Simulation summary

At the PET-OMat-S+D3(BJ) (machine-learned potential) level, the (100) facet of tetragonal AlAs2Ga2N [I-4m2, no. 119] (7.6 Å thick) shows a surface energy γ of 0.8 J m-2.

According to PBE0@PBE, the (0001) facet of beta-silicon nitride (7.3 Å thick) has an electron affinity of 3.0 eV. When Si3N4 (amorphous) is measured, the electron affinity is 2.1 eV.

According to PBE+D3(BJ), trigonal HfSe8Zr3 [P-3m1, no. 164] has a C44 of 15.03 GPa, a HfSe2–ZrSe2 mixing energy (P-3m1 endmembers as reference) of 0.592 meV atom⁻¹ and a Poisson's ratio (Voigt–Reuss–Hill average) of 0.198.

At the PBE+D3(BJ) level, CuI [P3m1] shows a volume of 25 Å^3/atom. As measured, CuI (F-43m) has a volume of 29.08 Å³/atom (diffraction).

According to PBEsol, hexagonal AlHf4N2Sc [P-6m2, no. 187] has a unit cell dimension a of 3.194 Å, a c-axis lattice parameter of 14.83 Å, a density of 10.31 g/cm3, a mean nearest-neighbor separation of 2.440 Å and an average distance from Hf to its 3 nearest neighbors of 2.236 Å.

According to r2SCAN+D3(BJ), a two-dimensional structure of monoclinic Hf3Se8Zr [C2/m, no. 12] (2 ML) has an electron affinity of 5.1 eV.

According to SevenNet-l3i5 (machine-learned potential), the (110) facet of tetragonal Cr2In [I4/mmm, no. 139] (6.4 Å thick) has a surface energy γ of 1.6 J m-2.

According to PBE+D3, the (11-20) facet of trigonal CdMgSe2 [P3m1, no. 156] (6.5 Å thick) (remark: doubtful: it includes the strain energy of another functional's geometry) has a surface energy γ of 0.5 J m-2.

According to PBEsol, the (110) surface of CoNiSi4 [I41/amd] (5.7 Å film) has a mean nearest-neighbor separation of 2.293 Å, a film thickness measured between the outermost atomic centers of 3.842 Å and a shortest interatomic distance of 2.267 Å.

According to PBE+D3, cubic Ag6AsNO8 [P23, no. 195] has a computed band gap of 0.0 eV.

At the PBEsol level, neutral antisite As on the In sublattice (AsIn) (site 5 of 5) in trigonal As5GaIn5P [P3m1, no. 156] (36-atom cell, chemical potentials of the pure elements) shows an energy of formation of 1.6 eV.

According to PET-MAD-S 1.6 (machine-learned potential), the (100) facet of tetragonal platinum dibismuthide (PtBi2) [I4/mmm, no. 139] (5.1 Å thick) has a surface energy γ of 0.6 J m-2.

At the r2SCAN level, a neutral vacant Sn site (VSn) in monoclinic PtSn4 [C2/c, no. 15] (30-atom host supercell) shows a N(E) within ~0.4 eV of EF of 0.360 states/eV per atom.

At the LDA level, the (100) facet of orthorhombic titanium monosilicide (TiSi) [Cmmm, no. 65] (7.3 Å thick) (remark: doubtful: it includes the strain energy of another functional's geometry) shows a surface energy γ of 2.0 J m-2.

At the HSE06@PBE level, a two-dimensional structure of rhombohedral BiSbSeTe2 [R3m, no. 160] (1 monolayer) shows a computed lowest direct bandgap of 1.440 eV.

According to PBE, neutral F in an interstitial position (F_{i}) in trigonal AlGa2P3 [P3m1, no. 156] (24-atom host supercell) (remark: doubtful) has a net spin magnetization integrated over the cell of 0.184 μ_B and a maximum atom-resolved spin moment of 0.023 μ_B.

At the PBEsol level, the (11-20) surface of In2NSb [R3m] (3.9 Å film) shows a mean nearest-neighbor separation of 2.254 Å, a film thickness measured between the outermost atomic centers of 3.295 Å and a shortest interatomic distance of 2.071 Å.

According to r2SCAN, Cd replacing Ga (CdGa) in hexagonal CuGa2InO4 [P-6m2, no. 187] (site fraction 1/8) (remark: doubtful: it includes the strain energy of another functional's geometry) has a substitution energy E_sub of 3.5 eV.

According to PET-MAD-S 1.6 (machine-learned potential), monoclinic CGe2Si2Sn [Cm, no. 8] has a lowest optical-branch frequency at the BZ center (negative for an imaginary mode) of 86.92 cm-1.

According to PBE, the (100) facet of orthorhombic As2GaIn2P [Imm2, no. 44] (8.4 Å thick) has a surface energy γ of 0.5 J m-2.

At the rigid-ion Morse (force field) level, MnZrO3 [R3c] (remark: not the ground state) shows a Voigt–Reuss–Hill shear modulus of 93.09 GPa, a Hill Young's modulus EH of 237.5 GPa, a C11 of 288.1 GPa, a C12 of 108.0 GPa, a C13 of 132.5 GPa and a C33 of 266.7 GPa.

According to PET-OMAD-S (machine-learned potential), a neutral Si vacancy in Sn7Si [P3m1] (32-atom cell, Si-rich) has an energy of formation of 0.6 eV.

According to PBE, the (11-20) surface of MgSiN2 [P3m1] (4.7 Å film) has a VBM depth below vacuum of 5.1 eV.

At the PBEsol level, the (110) facet of indium phosphide (InP) (8.4 Å thick) shows a mean nearest-neighbor separation of 2.520 Å, a film thickness measured between the outermost atomic centers of 6.731 Å and a shortest interatomic distance of 2.510 Å.